K2Pt(CN)4 (Pccn): calculated and measured properties

### Volume
| source | value | notes |
|---|---|---|
| r²SCAN+rVV10 | 18.75 Å³/atom | calculated |
| DFT-r2SCAN | 19.82 Å³/atom | calculated |
| DFT-HSE06 | 21.07 Å³/atom | calculated |
| experiment | 19.88 Å³/atom | diffraction |